DFT results

SnO2 in P6322; PBE; mean atomic volume 24.9 Å^3/atom; vs lab value: SnO2 (P42/mnm): volume = 11.92 Å³/atom (diffraction)
Sr2ZrSnO6 in Fm-3m; PBEsol; mean atomic volume 13.7 Å^3/atom
Pb2SiN2Cl2 in C2/m, at 6 GPa; LDA; mean atomic volume 17.1 Å^3/atom
CdCo3O4 in R-3c; PBE+U; mean atomic volume 11.6 Å^3/atom
CSi7 in R3, -0.8% biaxial strain in the (0001) plane; GFN1-xTB (tight binding); mean atomic volume 17.2 Å^3/atom
ZrTi3O8 in P-4m2, at 16 GPa; PBE; mean atomic volume 11.4 Å^3/atom
Co3NiSi4 in R3, +2.4% uniaxial strain along [0001]; PET-MAD-S 1.6 (machine-learned potential); mean atomic volume 10.7 Å^3/atom
CdZn2Sn in F-43m; PBE; mean atomic volume 21.7 Å^3/atom
CdHgBe2Se4 in P3m1; PBE; mean atomic volume 23.3 Å^3/atom
Hg6S2Se3Te in P3m1, +1% biaxial strain in the (0001) plane; LDA; mean atomic volume 27.9 Å^3/atom
AlBN2 in P-3m1; r²SCAN+rVV10; mean atomic volume 10.8 Å^3/atom
Mn2CoPt in P4/mmm; PBEsol; mean atomic volume 12.9 Å^3/atom